Relaxed structures from a DFT study of Re on Ti's site in Pb2ZrTiO6 (R3m)

They can include metastable forms and reference structures, such as a clean host or a free molecule. Learned potentials proposed many of the starting structures, and made any amorphous part.

A periodic cell (O78Pb26ReTi12Zr13, charge +2, atomic moments summing to 0.9 μB), relaxed in r2SCAN:
130
Lattice="11.4679 -3.3105 4.7477 8.6009 1.6552 -9.4954 2.867 8.2762 9.4954" pbc="T T T"
O 9.935 2.455 -7.617
Re 8.618 1.66 -6.35
O 9.944 0.905 -5.368
O 15.771 0.809 -5.296
O 7.188 0.915 -5.298
O 12.889 0.853 -5.344
O 8.597 3.298 -5.334
Pb 11.579 3.348 -4.783
Zr 11.564 -0.022 -3.886
Zr 17.253 0.003 -3.894
Zr 8.63 4.959 -3.883
O 13.004 -0.899 -2.867
O 15.717 -0.862 -2.885
O 11.431 1.744 -2.907
O 5.665 1.759 -2.867
O 17.193 1.754 -2.882
O 7.088 4.093 -2.864
O 10.145 4.095 -2.886
O 12.85 4.07 -2.89
O 18.764 -0.881 -2.782
Pb 8.74 1.636 -2.457
Pb 14.433 1.686 -2.45
Pb 11.5 6.646 -2.454
Ti 14.374 -1.637 -1.505
Ti 5.793 3.304 -1.51
Ti 11.505 3.328 -1.514
Ti 17.244 3.292 -1.507
O 2.799 0.008 -0.566
O 8.636 0.01 -0.589
O 14.378 0.001 -0.571
O 4.271 2.521 -0.57
O 7.152 2.454 -0.559
O 10.045 2.49 -0.58
O 12.905 2.469 -0.58
O 15.78 2.497 -0.58
O 18.648 2.485 -0.57
O 11.503 4.972 -0.581
O 17.227 4.976 -0.589
O 10.038 7.416 -0.586
O 12.887 7.508 -0.57
Pb 5.834 -0.026 -0.057
Pb 8.653 4.998 -0.056
Pb 11.493 0.035 -0.038
Pb 17.2 0.01 -0.036
Pb 14.364 4.952 -0.047
Zr 2.941 1.661 0.863
Zr 8.635 1.672 0.873
Zr 14.351 1.664 0.874
Zr 11.492 6.647 0.86
O 12.972 5.722 1.848
O 11.42 -1.575 1.896
O 7.124 0.719 1.866
O 4.425 0.797 1.867
O 10.13 0.771 1.866
O 12.836 0.758 1.881
O 15.862 0.798 1.869
O 2.82 3.41 1.868
O 8.557 3.411 1.886
O 14.344 3.429 1.865
O 20.065 3.396 1.863
O 9.974 5.714 1.854
O 18.739 5.727 1.885
O 7.287 5.794 1.863
O 15.666 5.818 1.853
O 11.429 8.378 1.934
Pb 14.63 8.175 2.186
Pb 8.723 -1.613 2.289
Pb 14.484 -1.636 2.262
Pb 5.816 3.331 2.305
Pb 17.287 3.266 2.291
Pb 11.53 3.392 2.282
Pb 8.486 8.183 2.264
Ti 5.788 0.014 3.245
Ti 11.513 0.019 3.243
Ti 8.632 4.965 3.238
Ti 14.371 4.978 3.235
Ti 20.103 4.981 3.243
O 14.312 6.66 4.134
O 12.859 -0.877 4.201
O 10.023 -0.806 4.173
O 5.771 1.66 4.171
O 11.484 1.659 4.182
O 17.21 1.66 4.169
O 4.304 4.114 4.179
O 18.651 4.141 4.169
O 7.163 4.174 4.171
O 10.044 4.153 4.175
O 12.898 4.183 4.167
O 15.774 4.159 4.175
O 8.612 6.641 4.164
O 20.066 6.615 4.192
Pb 8.657 1.643 4.702
Pb 14.401 1.639 4.687
Pb 11.524 6.558 4.697
Pb 17.342 6.609 4.68
Pb 5.765 6.654 4.704
Zr 5.787 3.329 5.625
Zr 11.507 3.308 5.604
Zr 17.211 3.312 5.599
Zr 8.64 8.274 5.618
O 7.278 2.441 6.618
O 9.967 2.447 6.615
O 12.984 2.419 6.626
O 15.702 2.413 6.617
O 5.735 5.081 6.634
O 11.453 5.076 6.602
O 17.272 5.062 6.615
O 4.361 7.405 6.639
O 10.137 7.414 6.62
O 12.83 7.422 6.565
O 7.071 7.451 6.616
Pb 11.632 0.125 7.002
Pb 8.707 4.906 7.032
Pb 14.38 4.999 7.052
Ti 14.388 1.667 7.992
Ti 5.796 6.6 7.967
Ti 11.501 6.638 7.971
O 12.904 0.852 8.92
O 14.354 3.317 8.908
O 7.181 5.82 8.93
O 10.055 5.825 8.922
O 12.936 5.806 8.88
O 15.803 5.783 8.912
O 18.663 5.79 8.909
Pb 3.151 8.294 9.177
Pb 11.538 3.271 9.453
Zr 8.678 4.934 10.342
Zr 14.361 4.981 10.344
O 12.836 4.082 11.362
O 8.534 6.698 11.367

A periodic cell (O36Pb12ReTi5Zr6, charge +3), relaxed in HSE06 with forces of up to 0.45 eV/Å left:
60
Lattice="5.7339 -6.621 -4.7477 -2.867 8.2762 -4.7477 5.7339 6.621 4.7477" pbc="T T T"
O 4.17 2.412 -7.558
Re 2.869 1.66 -6.339
O 4.2 0.9 -5.371
O 2.867 3.196 -5.369
O 5.734 -1.654 -5.322
O 1.423 5.794 -5.326
O 4.307 5.779 -5.311
O 7.158 5.798 -5.277
Pb 5.84 3.384 -4.743
Zr 5.789 0.025 -3.862
Zr 2.864 4.972 -3.897
Zr 8.608 5.004 -3.847
O 4.254 -0.901 -2.892
O 5.709 1.768 -2.866
O 1.33 4.13 -2.878
O 4.396 4.149 -2.874
O 7.103 4.095 -2.861
O 2.854 6.679 -2.863
O 1.507 9.035 -2.86
O 4.21 9.048 -2.857
O 7.204 -0.917 -2.85
O 8.607 6.779 -2.8
O 7.299 9.029 -2.8
Pb 5.74 -3.021 -2.528
Pb 0.25 6.528 -2.489
Pb 5.508 6.469 -2.499
Pb 2.863 1.617 -2.393
Pb 8.636 1.718 -2.415
Ti 2.855 -1.659 -1.479
Ti 0.01 3.319 -1.482
Ti 5.737 3.284 -1.475
Ti 2.879 8.319 -1.464
Ti 8.623 -1.656 -1.449
O 2.821 0 -0.573
O 1.405 2.452 -0.553
O 5.726 4.968 -0.577
O 1.428 7.46 -0.57
O 4.307 7.461 -0.574
O 7.286 7.509 -0.621
O 8.626 -0.011 -0.544
O 10.064 2.449 -0.549
O 4.302 2.478 -0.542
O 7.162 2.48 -0.538
O 2.869 9.938 -0.536
O 4.302 12.432 -0.549
Pb 5.738 0.04 -0.021
Pb 2.875 4.92 -0.007
Pb 8.598 4.875 0.022
Pb 5.634 9.949 0.013
Zr 8.596 1.626 0.896
Zr 2.886 1.661 0.9
Zr 5.685 6.592 0.883
O 2.88 3.401 1.882
O 8.58 3.391 1.87
O 4.231 5.748 1.919
O 7.237 5.755 1.875
O 5.755 8.348 1.883
O 4.358 10.683 1.88
Pb 5.759 3.331 2.318
Pb 5.765 6.726 4.501

A periodic cell (O36Pb12ReTi5Zr6, charge +2, net moment 1 μB), relaxed in HSE06 with forces of up to 0.22 eV/Å left:
60
Lattice="5.7339 -6.621 -4.7477 -2.867 8.2762 -4.7477 5.7339 6.621 4.7477" pbc="T T T"
O 4.175 2.42 -7.567
Re 2.897 1.667 -6.326
O 5.752 -1.681 -5.306
O 4.335 0.907 -5.336
O 2.963 3.262 -5.307
O 1.433 5.82 -5.308
O 4.321 5.805 -5.297
O 7.171 5.811 -5.287
Pb 5.761 3.347 -4.741
Zr 5.738 0.045 -3.862
Zr 2.844 4.92 -3.903
Zr 8.599 5.006 -3.842
O 4.252 -0.894 -2.873
O 7.206 -0.923 -2.861
O 1.344 4.122 -2.851
O 7.124 4.086 -2.859
O 4.432 4.175 -2.857
O 2.931 6.685 -2.88
O 4.201 9.075 -2.867
O 5.755 1.772 -2.844
O 8.672 6.756 -2.831
O 1.492 9.002 -2.848
O 7.299 9.077 -2.816
Pb 5.754 -3.07 -2.485
Pb 5.485 6.45 -2.517
Pb 2.78 1.579 -2.421
Pb 8.574 1.755 -2.412
Pb 0.159 6.561 -2.432
Ti 2.86 -1.659 -1.477
Ti 8.616 -1.648 -1.459
Ti 0.01 3.312 -1.486
Ti 5.728 3.288 -1.463
Ti 2.881 8.301 -1.47
O 2.825 0.002 -0.572
O 1.413 2.448 -0.551
O 10.071 2.437 -0.559
O 5.771 4.98 -0.573
O 1.484 7.413 -0.56
O 4.347 7.478 -0.581
O 7.353 7.515 -0.618
O 2.891 9.927 -0.552
O 4.316 12.411 -0.566
O 8.619 -0.012 -0.537
O 4.32 2.49 -0.523
O 7.187 2.509 -0.544
Pb 5.747 -0.009 -0.009
Pb 2.811 4.938 0
Pb 8.573 4.894 0.004
Pb 5.631 9.939 -0.003
Zr 8.607 1.636 0.908
Zr 2.903 1.662 0.885
Zr 5.67 6.58 0.88
O 2.863 3.39 1.889
O 8.584 3.416 1.864
O 4.222 5.746 1.911
O 7.261 5.781 1.859
O 5.807 8.35 1.856
O 4.371 10.661 1.868
Pb 5.759 3.305 2.331
Pb 5.696 6.689 4.561

A periodic cell (O36Pb12ReTi5Zr6, charge +1, net moment 2 μB), relaxed in HSE06 with forces of up to 0.18 eV/Å left:
60
Lattice="5.7339 -6.621 -4.7477 -2.867 8.2762 -4.7477 5.7339 6.621 4.7477" pbc="T T T"
O 4.178 2.458 -7.588
Re 2.87 1.645 -6.33
O 5.715 -1.662 -5.312
O 4.277 0.898 -5.323
O 1.423 5.84 -5.315
O 4.321 5.826 -5.303
O 7.172 5.82 -5.312
O 2.866 3.317 -5.248
Pb 5.743 3.318 -4.747
Pb 2.872 8.261 -4.749
Zr 5.745 0.021 -3.875
Zr 2.868 4.913 -3.905
Zr 8.604 4.968 -3.855
O 4.221 -0.871 -2.887
O 7.214 -0.904 -2.867
O 5.712 1.766 -2.866
O 7.091 4.077 -2.874
O 2.864 6.707 -2.882
O 8.609 6.71 -2.857
O 1.5 9.036 -2.872
O 4.216 9.055 -2.871
O 1.313 4.16 -2.849
O 4.411 4.163 -2.845
O 7.283 9.069 -2.83
Pb 0.177 6.523 -2.457
Pb 5.576 6.478 -2.468
Pb 5.774 -3.155 -2.438
Pb 2.869 1.61 -2.422
Pb 8.636 1.709 -2.41
Ti 2.862 -1.657 -1.492
Ti 8.623 -1.638 -1.478
Ti 0.007 3.306 -1.476
Ti 5.74 3.285 -1.473
Ti 2.874 8.292 -1.487
O 2.82 0.008 -0.582
O 8.631 0.003 -0.563
O 1.413 2.476 -0.558
O 4.303 2.482 -0.555
O 7.173 2.495 -0.552
O 10.048 2.472 -0.554
O 5.739 4.959 -0.569
O 1.442 7.44 -0.572
O 4.297 7.452 -0.58
O 7.201 7.507 -0.575
O 2.86 9.929 -0.578
O 4.3 12.432 -0.572
Pb 8.6 4.917 -0.006
Pb 2.878 4.956 0.005
Pb 5.733 9.923 0.004
Zr 8.609 1.639 0.895
Zr 2.874 1.658 0.889
Zr 5.73 6.621 0.862
O 2.874 3.409 1.876
O 8.589 3.414 1.864
O 4.222 5.764 1.879
O 7.244 5.762 1.868
O 5.749 8.372 1.88
O 4.359 10.669 1.874
Pb 5.745 3.314 2.323
Pb 5.755 6.598 4.606

A periodic cell (O36Pb12ReTi5Zr6, net moment 3 μB), relaxed in HSE06 with forces of up to 0.10 eV/Å left:
60
Lattice="5.7339 -6.621 -4.7477 -2.867 8.2762 -4.7477 5.7339 6.621 4.7477" pbc="T T T"
O 4.225 2.446 -7.622
Re 2.866 1.656 -6.354
O 5.725 -1.679 -5.307
O 4.327 0.812 -5.274
O 1.425 5.827 -5.308
O 4.319 5.82 -5.313
O 7.173 5.822 -5.322
O 2.869 3.326 -5.246
Pb 2.868 -1.614 -4.756
Pb 0.03 3.293 -4.745
Pb 5.709 3.309 -4.749
Pb 2.883 8.261 -4.742
Zr 5.717 0.029 -3.888
Zr 2.868 4.927 -3.893
Zr 8.603 4.964 -3.871
O 4.224 -0.89 -2.862
O 7.211 -0.922 -2.874
O 5.721 1.766 -2.868
O 1.32 4.137 -2.853
O 4.408 4.143 -2.854
O 7.088 4.083 -2.88
O 2.877 6.714 -2.883
O 8.605 6.702 -2.866
O 1.504 9.029 -2.88
O 4.206 9.069 -2.881
O 7.232 9.063 -2.858
Pb 5.79 -3.149 -2.429
Pb 2.869 1.613 -2.434
Pb 8.637 1.715 -2.417
Pb 5.643 6.531 -2.424
Pb 0.108 6.583 -2.412
Ti 2.864 -1.668 -1.489
Ti 8.627 -1.628 -1.491
Ti 0.009 3.31 -1.483
Ti 5.738 3.291 -1.482
Ti 2.876 8.287 -1.493
O 2.83 0.005 -0.591
O 8.61 0.007 -0.575
O 1.413 2.466 -0.571
O 4.311 2.472 -0.573
O 7.168 2.497 -0.571
O 10.049 2.463 -0.568
O 5.72 4.949 -0.563
O 1.461 7.43 -0.568
O 4.285 7.455 -0.576
O 2.854 9.929 -0.586
O 4.309 12.411 -0.563
O 7.157 7.427 -0.512
Pb 2.876 4.985 0.015
Zr 2.881 1.658 0.876
Zr 8.605 1.664 0.886
Zr 5.758 6.633 0.855
O 2.879 3.404 1.87
O 8.581 3.419 1.873
O 7.234 5.74 1.897
O 4.207 5.764 1.872
O 5.74 8.372 1.886
O 4.355 10.669 1.875
Pb 5.75 3.326 2.326
Pb 5.751 6.65 4.635

A periodic cell (O36Pb12ReTi5Zr6, charge -1), relaxed in HSE06 with forces of up to 0.11 eV/Å left:
60
Lattice="5.7339 -6.621 -4.7477 -2.867 8.2762 -4.7477 5.7339 6.621 4.7477" pbc="T T T"
O 4.247 2.472 -7.639
Re 2.861 1.657 -6.356
O 5.691 -1.711 -5.266
O 1.435 5.815 -5.297
O 4.329 5.769 -5.299
O 7.178 5.808 -5.319
O 4.334 0.736 -5.24
O 2.82 3.307 -5.237
Pb 2.916 -1.532 -4.764
Pb 0.034 3.321 -4.758
Pb 5.701 3.332 -4.737
Pb 2.898 8.257 -4.717
Zr 5.73 0.023 -3.869
Zr 2.859 4.937 -3.889
Zr 8.602 4.991 -3.862
O 7.192 -0.968 -2.85
O 5.706 1.752 -2.858
O 4.351 4.068 -2.859
O 7.034 4.119 -2.875
O 2.899 6.708 -2.872
O 1.49 8.994 -2.865
O 4.181 9.089 -2.867
O 7.2 9.067 -2.854
O 4.202 -0.878 -2.836
O 1.305 4.112 -2.844
O 8.612 6.675 -2.793
Pb 5.764 -3.185 -2.415
Pb 2.983 1.698 -2.428
Pb 8.728 1.664 -2.431
Pb 5.719 6.602 -2.372
Pb 0.035 6.684 -2.378
Ti 2.861 -1.656 -1.484
Ti 8.627 -1.642 -1.477
Ti 0.016 3.34 -1.503
Ti 5.779 3.305 -1.48
Ti 2.882 8.287 -1.477
O 2.823 -0.014 -0.571
O 8.565 -0.007 -0.563
O 1.403 2.442 -0.579
O 4.306 2.445 -0.588
O 10.059 2.406 -0.574
O 7.16 2.512 -0.559
O 1.466 7.4 -0.553
O 4.284 7.456 -0.563
O 2.831 9.91 -0.552
O 5.652 4.934 -0.543
O 4.332 12.34 -0.535
O 7.156 7.346 -0.448
Pb 0.065 0.205 -0.104
Pb 2.901 5 0.029
Zr 2.891 1.664 0.875
Zr 8.613 1.675 0.888
Zr 5.784 6.629 0.872
O 2.911 3.402 1.875
O 8.614 3.406 1.892
O 4.158 5.793 1.88
O 5.675 8.35 1.904
O 4.333 10.661 1.898
O 7.185 5.663 1.953
Pb 5.796 3.345 2.343

A periodic cell (O36Pb12ReTi5Zr6, charge -1, net moment 2 μB), relaxed in HSE06 with forces of up to 0.18 eV/Å left:
60
Lattice="5.7339 -6.621 -4.7477 -2.867 8.2762 -4.7477 5.7339 6.621 4.7477" pbc="T T T"
O 4.24 2.417 -7.598
Re 2.861 1.644 -6.342
O 5.722 -1.62 -5.279
O 4.335 0.812 -5.264
O 2.894 3.358 -5.296
O 1.429 5.795 -5.31
O 4.309 5.802 -5.321
O 7.149 5.776 -5.326
Pb 2.916 -1.596 -4.719
Pb -0.004 3.335 -4.736
Pb 5.717 3.315 -4.734
Pb 2.882 8.278 -4.721
Zr 2.877 4.957 -3.882
Zr 8.575 5.012 -3.877
Zr 5.732 0.018 -3.84
O 7.239 -0.896 -2.861
O 1.397 4.05 -2.892
O 4.387 4.087 -2.865
O 7.071 4.077 -2.868
O 2.89 6.703 -2.86
O 1.513 9.004 -2.86
O 4.198 9.042 -2.859
O 4.216 -0.894 -2.847
O 5.719 1.765 -2.849
O 8.59 6.65 -2.774
O 7.22 9.044 -2.824
Pb 5.768 -3.246 -2.391
Pb 2.882 1.744 -2.397
Pb 8.704 1.742 -2.411
Pb 5.67 6.595 -2.399
Pb 0.044 6.657 -2.36
Ti 2.872 -1.646 -1.466
Ti 8.616 -1.626 -1.472
Ti 5.773 3.298 -1.478
Ti -0.001 3.368 -1.533
Ti 2.869 8.289 -1.475
O 4.308 2.464 -0.566
O 5.701 4.949 -0.571
O 4.28 7.441 -0.559
O 2.859 9.921 -0.573
O 4.31 12.374 -0.564
O 2.875 -0.046 -0.544
O 8.571 -0.036 -0.538
O 1.447 2.307 -0.535
O 10.009 2.332 -0.516
O 7.146 2.485 -0.535
O 1.448 7.443 -0.55
O 7.142 7.42 -0.499
Pb 0.043 0.289 -0.192
Pb 2.865 4.987 0.042
Zr 2.894 1.664 0.886
Zr 8.605 1.666 0.899
Zr 5.76 6.61 0.865
O 4.311 10.665 1.839
O 2.851 3.4 1.866
O 8.586 3.403 1.887
O 4.211 5.74 1.885
O 7.22 5.716 1.918
O 5.672 8.327 1.901
Pb 5.785 3.349 2.344

A periodic cell (O36Pb12ReTi5Zr6, charge -3), relaxed in HSE06 with forces of up to 0.14 eV/Å left:
60
Lattice="5.7339 -6.621 -4.7477 -2.867 8.2762 -4.7477 5.7339 6.621 4.7477" pbc="T T T"
O 4.27 2.728 -7.59
O 1.533 2.942 -7.567
Pb 2.908 4.842 -7.196
Re 2.815 1.586 -6.579
O 5.719 -1.645 -5.39
O 2.928 3.363 -5.361
O 1.364 5.758 -5.293
O 4.349 5.87 -5.276
O 4.246 0.722 -5.25
O 7.18 5.861 -5.195
Pb 2.806 -1.42 -4.923
Pb 5.549 3.146 -4.792
Pb 0.177 3.309 -4.816
Pb 8.598 8.204 -4.688
Zr 5.684 -0.07 -3.864
Zr 8.604 4.774 -3.899
Zr 2.887 5.001 -3.886
O 7.296 -0.788 -2.863
O 5.592 1.678 -2.921
O 7.08 3.872 -2.912
O 1.406 4.039 -2.927
O 4.359 4.042 -2.893
O 2.796 6.734 -2.877
O 4.304 8.983 -2.923
O 1.573 9.128 -2.925
O 4.19 -0.912 -2.806
Pb 6.091 6.861 -2.556
Pb 8.627 1.559 -2.428
Pb 2.856 1.671 -2.442
O 8.628 6.162 -2.44
Pb -0.284 6.676 -2.419
Ti 2.853 -1.632 -1.48
Ti 0.003 3.308 -1.528
Ti 5.727 3.337 -1.532
Ti 2.866 8.199 -1.497
Ti 8.636 -1.658 -1.446
O 2.915 9.931 -0.673
O 7.099 2.364 -0.624
O 4.287 2.478 -0.625
O 1.455 2.581 -0.58
O 10.017 2.554 -0.617
O 1.415 7.5 -0.561
O 2.861 0.024 -0.525
O 8.71 0.017 -0.525
O 5.762 4.833 -0.49
O 7.194 7.283 -0.477
O 4.226 7.433 -0.513
O 4.243 12.515 -0.43
Pb 5.749 0.048 0.016
Pb 2.902 5.04 0.02
Zr 2.916 1.739 0.848
Zr 8.563 1.813 0.847
Zr 5.767 6.63 0.876
O 4.458 10.588 1.772
O 2.954 3.497 1.895
O 4.214 5.785 1.888
O 5.795 8.357 1.866
O 8.331 3.426 1.996
O 7.215 5.774 1.965
Pb 5.816 3.367 2.335

A periodic cell (O36Pb12ReTi5Zr6, charge +3), relaxed in DD-RSH-CAM:
60
Lattice="5.7339 -6.621 -4.7477 -2.867 8.2762 -4.7477 5.7339 6.621 4.7477" pbc="T T T"
O 4.164 2.408 -7.581
Re 2.87 1.661 -6.339
O 4.194 0.905 -5.398
O 2.867 3.19 -5.395
O 5.743 -1.659 -5.326
O 1.423 5.799 -5.333
O 4.308 5.785 -5.315
O 7.154 5.791 -5.285
Pb 5.836 3.378 -4.722
Zr 5.794 0.028 -3.854
Zr 2.864 4.977 -3.892
Zr 8.608 5.007 -3.84
O 4.258 -0.905 -2.9
O 7.203 -0.92 -2.854
O 5.713 1.77 -2.87
O 1.328 4.132 -2.885
O 7.1 4.096 -2.868
O 4.399 4.154 -2.883
O 2.853 6.679 -2.866
O 1.512 9.033 -2.863
O 4.209 9.046 -2.858
O 8.607 6.788 -2.817
O 7.307 9.029 -2.821
Pb 5.739 -3.018 -2.498
Pb 0.248 6.525 -2.462
Pb 5.507 6.465 -2.467
Pb 2.862 1.616 -2.38
Pb 8.634 1.721 -2.386
Ti 2.853 -1.658 -1.479
Ti 0.011 3.318 -1.484
Ti 5.736 3.283 -1.475
Ti 2.879 8.319 -1.46
Ti 8.624 -1.656 -1.447
O 2.825 0 -0.584
O 1.407 2.449 -0.566
O 4.3 2.476 -0.554
O 10.065 2.453 -0.558
O 5.722 4.964 -0.582
O 1.43 7.458 -0.575
O 4.304 7.458 -0.579
O 7.292 7.515 -0.65
O 4.303 12.428 -0.56
O 8.625 -0.014 -0.549
O 7.161 2.483 -0.546
O 2.87 9.934 -0.54
Pb 0.032 0.109 -0.209
Pb 5.739 0.051 0.001
Pb 2.879 4.911 0.011
Pb 8.593 4.883 0.042
Pb 5.637 9.944 0.035
Zr 8.592 1.626 0.902
Zr 2.891 1.66 0.91
Zr 5.678 6.585 0.895
O 2.875 3.401 1.875
O 8.585 3.395 1.862
O 4.225 5.743 1.915
O 7.241 5.754 1.865
O 5.749 8.349 1.872
O 4.362 10.687 1.874
Pb 5.757 3.326 2.342

A periodic cell (O36Pb12ReTi5Zr6, charge +2, net moment 1 μB), relaxed in DD-RSH-CAM:
60
Lattice="5.7339 -6.621 -4.7477 -2.867 8.2762 -4.7477 5.7339 6.621 4.7477" pbc="T T T"
O 4.185 2.416 -7.577
Re 2.906 1.673 -6.329
O 5.756 -1.678 -5.32
O 4.34 0.913 -5.345
O 2.969 3.271 -5.323
O 1.433 5.815 -5.32
O 4.321 5.81 -5.308
O 7.171 5.807 -5.296
Pb 5.766 3.351 -4.724
Pb 2.888 8.27 -4.733
Zr 5.74 0.047 -3.853
Zr 2.843 4.925 -3.899
Zr 8.599 5.009 -3.837
O 4.25 -0.894 -2.882
O 7.207 -0.918 -2.866
O 1.345 4.111 -2.864
O 7.125 4.089 -2.861
O 4.433 4.177 -2.864
O 2.93 6.682 -2.882
O 1.505 9.01 -2.858
O 4.211 9.069 -2.865
O 5.753 1.778 -2.849
O 8.682 6.755 -2.842
O 7.312 9.088 -2.837
Pb 5.757 -3.074 -2.464
Pb 5.475 6.443 -2.494
Pb 2.771 1.575 -2.402
Pb 8.572 1.758 -2.386
Pb 0.151 6.567 -2.411
Ti 2.861 -1.661 -1.478
Ti 8.617 -1.646 -1.456
Ti 0.007 3.313 -1.488
Ti 5.723 3.286 -1.462
Ti 2.881 8.299 -1.468
O 2.829 -0.001 -0.584
O 1.414 2.449 -0.567
O 10.066 2.448 -0.572
O 7.18 2.506 -0.552
O 5.757 4.976 -0.577
O 1.478 7.423 -0.569
O 4.337 7.467 -0.583
O 7.363 7.527 -0.645
O 2.895 9.923 -0.559
O 4.316 12.41 -0.58
O 8.623 -0.013 -0.544
O 4.318 2.487 -0.534
Pb 2.799 4.932 0.019
Pb 8.573 4.895 0.034
Pb 5.629 9.931 0.024
Zr 8.609 1.635 0.912
Zr 2.908 1.661 0.885
Zr 5.654 6.57 0.892
O 5.796 8.345 1.848
O 2.86 3.39 1.878
O 8.585 3.415 1.86
O 4.217 5.738 1.911
O 7.257 5.781 1.852
O 4.375 10.668 1.864
Pb 5.76 3.296 2.358
Pb 5.699 6.691 4.602

A periodic cell (O36Pb12ReTi5Zr6, charge +1, net moment 2 μB), relaxed in DD-RSH-CAM with forces of up to 0.24 eV/Å left:
60
Lattice="5.7339 -6.621 -4.7477 -2.867 8.2762 -4.7477 5.7339 6.621 4.7477" pbc="T T T"
O 4.184 2.458 -7.602
Re 2.87 1.642 -6.328
O 5.721 -1.659 -5.323
O 4.282 0.9 -5.326
O 2.868 3.333 -5.257
O 1.421 5.837 -5.326
O 4.318 5.825 -5.315
O 7.172 5.819 -5.323
Pb 5.748 3.318 -4.729
Pb 2.873 8.259 -4.725
Zr 5.755 0.016 -3.865
Zr 2.866 4.918 -3.897
Zr 8.605 4.964 -3.854
O 4.222 -0.866 -2.894
O 7.221 -0.9 -2.871
O 5.713 1.767 -2.873
O 7.092 4.079 -2.878
O 1.313 4.152 -2.86
O 4.412 4.16 -2.857
O 2.862 6.709 -2.885
O 8.608 6.706 -2.868
O 1.503 9.041 -2.879
O 4.216 9.056 -2.877
O 7.283 9.073 -2.844
Pb 5.771 -3.174 -2.415
Pb 2.869 1.609 -2.391
Pb 8.633 1.71 -2.391
Pb 0.174 6.524 -2.433
Pb 5.576 6.482 -2.444
Ti 2.863 -1.658 -1.494
Ti 8.623 -1.639 -1.475
Ti 0.005 3.307 -1.477
Ti 5.74 3.286 -1.476
Ti 2.875 8.293 -1.486
O 2.824 0.006 -0.592
O 8.631 0.003 -0.572
O 1.413 2.479 -0.572
O 4.308 2.483 -0.565
O 7.17 2.493 -0.563
O 10.042 2.476 -0.571
O 5.735 4.96 -0.578
O 1.441 7.441 -0.581
O 4.293 7.447 -0.587
O 7.197 7.51 -0.579
O 2.862 9.927 -0.585
O 4.299 12.436 -0.584
Pb 8.603 4.919 0.017
Pb 2.873 4.955 0.024
Pb 5.728 9.919 0.02
Zr 8.608 1.64 0.898
Zr 2.875 1.659 0.888
Zr 5.721 6.617 0.87
O 2.872 3.408 1.868
O 8.587 3.414 1.856
O 4.221 5.757 1.876
O 7.244 5.764 1.859
O 5.746 8.371 1.871
O 4.362 10.675 1.867
Pb 5.745 3.309 2.352
Pb 5.756 6.599 4.643

A periodic cell (O36Pb12ReTi5Zr6, net moment 3 μB), relaxed in DD-RSH-CAM with forces of up to 0.12 eV/Å left:
60
Lattice="5.7339 -6.621 -4.7477 -2.867 8.2762 -4.7477 5.7339 6.621 4.7477" pbc="T T T"
O 4.224 2.444 -7.631
Re 2.866 1.657 -6.354
O 5.73 -1.683 -5.319
O 4.336 0.805 -5.282
O 2.869 3.341 -5.258
O 1.422 5.828 -5.32
O 4.321 5.823 -5.325
O 7.17 5.822 -5.331
Pb 2.869 -1.611 -4.737
Pb 0.031 3.292 -4.726
Pb 5.707 3.31 -4.73
Pb 2.884 8.261 -4.721
Zr 5.717 0.029 -3.882
Zr 2.867 4.929 -3.887
Zr 8.604 4.961 -3.867
O 4.221 -0.889 -2.869
O 7.216 -0.919 -2.879
O 5.721 1.768 -2.874
O 1.321 4.127 -2.86
O 4.407 4.137 -2.863
O 7.088 4.083 -2.885
O 2.876 6.718 -2.889
O 8.604 6.705 -2.876
O 1.508 9.032 -2.885
O 4.207 9.067 -2.885
O 7.235 9.064 -2.869
Pb 5.788 -3.152 -2.401
Pb 2.868 1.615 -2.405
Pb 8.635 1.712 -2.392
Pb 5.647 6.535 -2.397
Pb 0.101 6.585 -2.385
Ti 2.863 -1.667 -1.492
Ti 8.627 -1.626 -1.492
Ti 0.01 3.309 -1.487
Ti 5.737 3.291 -1.485
Ti 2.876 8.286 -1.495
O 2.832 0.001 -0.598
O 8.613 0.003 -0.582
O 1.41 2.463 -0.58
O 4.313 2.473 -0.582
O 7.164 2.497 -0.582
O 10.05 2.465 -0.579
O 5.719 4.946 -0.575
O 1.461 7.433 -0.578
O 4.281 7.454 -0.585
O 2.858 9.925 -0.595
O 4.308 12.415 -0.575
O 7.146 7.421 -0.523
Pb 0.016 0.028 -0.083
Pb 2.874 4.985 0.034
Zr 2.884 1.66 0.882
Zr 8.603 1.667 0.89
Zr 5.756 6.632 0.861
O 2.876 3.405 1.864
O 8.582 3.421 1.868
O 7.24 5.741 1.886
O 4.205 5.758 1.867
O 5.738 8.375 1.877
O 4.36 10.673 1.869
Pb 5.749 3.327 2.353
